How well do first-principles methods describe C2H7NS (Cc)?

### Volume
| source | value | notes |
|---|---|---|
| rVV10 | 9.374 Å³/atom | calculated |
| r2SCAN+D3(BJ) | 9.329 Å³/atom | calculated |
| HSE06+D3 | 9.386 Å³/atom | calculated |
| r2SCAN+rVV10 | 9.318 Å³/atom | calculated |
| PET-OMat-S+D3(BJ) (machine-learned potential) | 9.31 Å³/atom | calculated |
| measured | 9.54 Å³/atom | 193 K, diffraction |